Simulation summary

formula  symmetry  case  functional  volume [Å^3/atom]  measured
Sr4Zn  I4/mmm  +2.4% biaxial strain in the (100) plane  r2SCAN  47  -
Na3TeF  Pm-3m  +1.5% biaxial strain in the (001) plane  HSE06  21  -
UCoAl  P-62m  -  PET-OMat-S (machine-learned potential)  17  -
Ca2In6Cd  P-3m1  -  r2SCAN  27  -
SbAs3Se6  P21/m  -  PET-OMat-S+D3(BJ) (machine-learned potential)  25  -
RePt5  P-62m  -  r2SCAN  15  -
TiAu2  I4/mmm  -  PBEsol  17  volume 16.74 Å³/atom (diffraction)
C15 ZrCo2  Fd-3m  -  PBEsol  13  volume 13.89 Å³/atom (diffraction)